Simulation summary

Sr3Bi2S4Te2 (space group R-3m), Sr-site Cs (CsSr) (site 2 of 2), 1 out of 9 by r2SCAN+D4 (remark: doubtful: the moment doesn't fit the electron count, so bands are partly filled on this k-mesh) -> total spin moment per cell 0.791 Bohr magnetons, maximum local spin moment 0.284 Bohr magnetons
(010)-oriented Zr2S3 surface (space group C2/m), 16.1 Å slab by DFT-r2SCAN -> D(E) averaged from about 0.2 eV below to about 0.2 eV above EF 0.412 states/eV per atom
(101)-oriented SrMg4 surface (space group I4/m), 12.8 Å slab by DFT-PBEsol -> surface energy σ 0.78 J/m2
(10-10)-oriented Fe5Si surface (space group P-3m1), 13.6 Å slab by DFT-r2SCAN -> work function φ 4.20 eV
SrPb3Ti2O8 (space group Amm2) by PET-OMat-S (machine-learned potential) -> average volume per atom 14.3 Å³/atom
Cu2ZnGa2S5 (space group Cm) by DFT-PBEsol -> average volume per atom 18.5 Å³/atom
InGa5As6 (space group P-4m2), Zn substituting for Ga (site 3 of 3), 1 in 20 by DFT (LDA) (remark: doubtful: it includes the strain energy of another functional's geometry) -> substitution energy 0.59 eV
Fe2SnPb3 (space group Fmm2) by DFT-PBEsol (remark: doubtful) -> E_mix (ref. FeSn2 and FePb2, both I4/mcm) 24.13 meV atom⁻¹
Nb6Si3S3Te2Se (space group P31m) by DFT (LDA) -> D(E) averaged from about 0.4 eV below to about 0.4 eV above EF 0.419 states/eV per atom
NdSBr (space group P21/c) by HSE12s -> calculated E_gap 3.54 eV
(10-11)-oriented Pt2B surface (space group P63/mmc), 9.8 Å slab by optPBE-vdW -> D(E) averaged from about 0.2 eV below to about 0.2 eV above EF 0.346 states/eV per atom
ε-InSe (space group P-6m2), Mg substituting for Se (site 1 of 2), 1 in 16 by DFT-HSE06 -> calculated maximum gap around the Fermi energy 0.571 eV, calculated ε(lowest unoccupied) − ε(highest occupied) 0.000 eV; vs lab value: undoped InSe (P-6m2): band gap 1.31 eV (4 K, near-band-edge photoluminescence peak)
IrPTe (space group P21/c) by DFT-PBEsol -> direction-averaged hole mass mh (harmonic mean) 0.351 mₑ, Hill-averaged shear modulus GH 92.83 GPa, VRH Young's modulus 233.6 GPa, νH 0.258, longitudinal wave speed cL in a polycrystal 5.277 km s⁻¹
(100)-oriented Ta4N5 surface (space group I4/m), 10.2 Å slab by DFT-HSE06 (remark: doubtful: it includes the strain energy of another functional's geometry) -> surface energy σ 2.22 J/m2
(100)-oriented CrRh2Co surface (space group I4/mmm), 5.6 Å slab by DFT-r2SCAN -> work function φ 4.71 eV
AsSe2, neutral As monovacancy (VAs) in a sheet, 30-atom simulation cell, Se-rich chemical potentials by DFT-r2SCAN (remark: doubtful) -> defect formation enthalpy ΔHf 1.45 eV
Sc5Ru4In (space group P4/mmm), (101) surface, 9.4 Å film by HISS -> calculated E_gap 0.00 eV
beta-gallium(II) sulfide, Ga-site Mn (MnGa), 1 out of 16 by rVV10 -> substitution energy 1.13 eV
TiMnIrSn (space group F-43m), neutral Ir-on-Mn antisite (IrMn), 32-atom simulation cell by DD-r2SCANH -> calculated ε(lowest unoccupied) − ε(highest occupied) 0.067 eV, maximum local spin moment 2.981 Bohr magnetons
CsAuH3 (space group I4/mmm), Cs-site Sr (SrCs), 1 out of 6 by DFT-r2SCAN -> substitution energy 0.50 eV
CrMoCN (space group P-3m1), (11-20) surface, 4.1 Å film by DFT-HSE06 (remark: doubtful: it includes the strain energy of another functional's geometry) -> surface energy σ 3.17 J/m2
Mn2PtNi5 (space group Pbam), Pt-site Au (AuPt), 1 out of 4 by SOGGA -> D(E) averaged from about 0.4 eV below to about 0.4 eV above EF 1.105 states/eV per atom, spin polarization ratio near the Fermi energy 8.03 %, total spin moment per cell 38.46 Bohr magnetons, maximum local spin moment 3.343 Bohr magnetons
Pd3Au4Bi (space group I4/mmm), Pd-site Pt (PtPd) (next to 8 Au and 4 Pd), 1 out of 15 by optB88-vdW -> D(E) averaged from about 0.4 eV below to about 0.4 eV above EF 0.469 states/eV per atom
Sn2Si3C2Ge3 (space group C2), Sn-site Al (AlSn), 1 out of 6 by DFT-HSE06 (remark: doubtful: the k-mesh, or the interpolation on it, may be too coarse) -> calculated maximum gap around the Fermi energy 0.474 eV
hafnium trisulfide (space group P21/m), S-site Bi (BiS) (site 3 of 3), 1 out of 24 by HSE06+D3(BJ) -> substitution energy 4.65 eV
(001)-oriented Ca4Ir surface (space group I41/amd), 8.1 Å slab by vdW-DF3-opt2 -> calculated E_gap 0.00 eV
WRu3 (space group I4/mmm), (100) surface, 3.8 Å film by optB88-vdW -> work function φ 4.77 eV
(100)-oriented CdSn4Se5 surface (space group I4/m), 18.6 Å slab by sX-LDA -> ionization energy 4.61 eV
HfPd6In (space group P4/mmm) by HSE12 -> D(E) averaged from about 0.4 eV below to about 0.4 eV above EF 0.166 states/eV per atom
Ba6IrO2 (space group C2/m) by DFT-HSE06 -> calculated E_gap 0.00 eV
AlB2-type manganese diboride by DFT-r2SCAN (remark: not the ground state) -> a 2.988 Å, unit-cell parameter c 3.077 Å; vs lab value: a = 3.005, c = 3.038 Å (diffraction)
SrCu2B2O6 (space group I4/mcm) by r2SCAN+D3(BJ) (remark: not the ground state) -> maximum local spin moment 0.671 Bohr magnetons